Simulation summary

With PET-OMat-S (machine-learned potential), we obtain for Nb6PbSi (Pm-3) (remark: doubtful: the cell and its end members may not have kept one structure) an excess enthalpy over a mechanical mixture of Pm-3n Nb3Si and Pm-3n Nb3Pb of 28.06 meV per atom.
With GGA-PBEsol, we obtain for CdHgZn3S5 (Cm) a unit cell dimension a of 6.776 Å, a unit-cell parameter b of 3.912 Å and a length of lattice vector c of 16.36 Å.
Calculations on a nanosheet of PtSe2 with HSE06@PBE yield an ionization energy of 6.07 eV.
With GGA-PBEsol, we obtain for the (010) surface of Ta2NbP3 (Amm2) (8.2 Å thick layer) (remark: doubtful: the cell's symmetry or starting geometry may have kept it from a lower structure) an electronic density of states near the Fermi level (within about 0.2 eV) of 0.502 states/eV per atom.
Calculations on Sn2SeTe (P4/mmm) with SevenNet-l3i5 (machine-learned potential) yield a cell volume per atom of 30.3 A^3/atom.
As measured, Mo2S3Se (alloy, P63/mmc) has an optical gap of 1.79 eV (1 layer, photoluminescence). With HSE06@PBE, we obtain for a nanosheet of Mo2S3Se (Pm) (number of layers: 2) a computed bandgap of 1.50 eV.
With r²SCAN, we obtain for V_C (q = 0) (2-fold site) in rhombohedral B4C (R-3m) (60-atom supercell, C-rich conditions) a defect formation energy of 0.37 eV.
Calculations on the (100) surface of In3PAsSb (Imm2) (8.9 Å thick layer) with PBE+D3(BJ) yield an ionization energy of 4.69 eV.